According to vdW-DF3-opt1, A7 P (R-3m) has a volume of 16.1 Å³/atom. Measurements on P (Cmce) find a volume of 19.03 Å³/atom (293 K, diffraction). According to hybrid DFT (HSE06), KRbH2F4 (I422) has a calculated smallest direct gap of 8.990 eV. At the G0W0+BSE level, NaLi₃B₂F₁₀ (C2/m) shows a binding energy of the lowest direct exciton of 2.231 eV, an energy of the lowest bright exciton of 10.43 eV and a refractive index at 589 nm with excitons of 1.318. At the PET-OMat-S (machine-learned potential) level, LaPt4Al3 (R-3m) shows a formation energy of -1.09 eV/atom. At the hybrid DFT (HSE06) level, Mo₃Cu₂ (I4/mmm) shows a density of states within about 0.2 eV of the Fermi level of 0.646 states/eV per atom. According to PET-OMAD-S (machine-learned potential), TaWN₂ (Cmc2₁) has a bulk modulus of 347 GPa. According to DFT (PBEsol), K₂Mg₃SnP₄ (C222) has a shear modulus (Hill average) of 10.91 GPa, a Young's modulus (Hill average) of 28.61 GPa, a Poisson's ratio (Hill average) of 0.312, a longitudinal speed of sound in a polycrystal of 3.921 km/s and a transverse speed of sound in a polycrystal of 2.050 km/s. According to DFT (LDA), Sn₂GeSi₅ (P3m1) has a density of states within about 0.2 eV of the Fermi level of 0.102 states/eV per atom. At the PET-OMat-S (machine-learned potential) level, KGeAs (R3m) shows a formation energy of -0.32 eV/atom. According to rVV10, AuAsCO (P21/m) (on the lattice of AgAsCO) has a calculated band gap of 0.62 eV. According to DFT (PBEsol), TaMoCN (R3m) (lattice fixed to that of TaNbCN) has a resistivity times mean free path, ρλ (in the basal plane) of 7.216 10⁻¹⁶ Ω m² and a resistivity times mean free path, ρλ (along c) of 33.56 10⁻¹⁶ Ω m². According to hybrid DFT (HSE06), MnCdSe₂ (R-3m) (lattice fixed to that of MnHgSe₂) has a density of states within about 0.2 eV of the Fermi level of 0.304 states/eV per atom, a spin polarisation near the Fermi level of 58.98 % and a largest spin moment on one atom of 3.926 μB.